* NbFe2 in P6222: r2SCAN+rVV10 theoretical bandgap energy 0.00 eV
* NiCo3S4 in C2/m: r2SCAN+rVV10 net magnetic moment μ 0.00 μB/atom
* BaTi2PdAs4 in Pbcm: r2SCAN meta-GGA DOS at E_F 0.325 per eV per atom
* TaFeSi in Pnma: r2SCAN meta-GGA ρ_calc 10.77 g cm⁻³, energy above the lowest-energy combination of other phases -64 meV atom⁻¹, cohesive energy of the solid 6.27 eV per atom, DOS at E_F 0.57 per eV per atom
* NiTi2Te5 in P21/m: r2SCAN+rVV10 formation energy -0.65 eV per atom
* In7Ge3 in I-4m2: r2SCAN meta-GGA net magnetic moment μ 0.00 μB/atom
* VCrRu2 in Fm-3m, double counting: fixed, bands: r2scan, kelvin: 600: r2SCAN+DMFT at 600 K with a fixed double counting relative DMFT spectral weight of the magnetic ions at the poorer gap edge (taken as 0 for no gap or a gap set by a wide band) 0.00 %
* NiCl2 in Fd-3m: r2SCAN+U+rVV10 largest site-resolved magnetic moment 1.67 μ_B, J_s 0.39 T, lowest energy among non-FM spin configurations, referenced to FM 2.8 meV per magnetic atom; vs observed: NiCl2 (R-3m): ordered moment 2.11 μB (for Ni)
* NaCl-type InSb: r2SCAN+rVV10 net magnetic moment μ 0.00 μB/atom
* Sc(AsF6)F2 in P-1: HSE06+D3 formation energy -2.95 eV per atom
* CsCeCl3 in Pnma: r2SCAN+U net magnetic moment μ 0.40 μB/atom
* Mn2AlSi3B24 in Pmn21: r2SCAN meta-GGA mean atomic volume 9.5 Å³ per atom
* PdIn2SiSe6 in I41/amd: r2SCAN+rVV10 ρ_calc 5.75 g cm⁻³, energy above the lowest-energy combination of other phases 137 meV atom⁻¹, cohesive energy of the solid 3.50 eV per atom, DOS at E_F 0.19 per eV per atom
* K4Cr4Te7Se in R3m: r2SCAN+rVV10 fit to orders magnon band width W_mag (fit to spin configurations) 105 meV, Curie-Weiss temperature from energy mapping 406 K, mean-field Curie temperature from energy mapping 406 K
* Ga3TiO6 in C2/m: r2SCAN+U+rVV10 formation energy -2.42 eV per atom
* Mn2InTiTe5 in Cmcm: r2SCAN+rVV10 net magnetic moment μ 1.12 μB/atom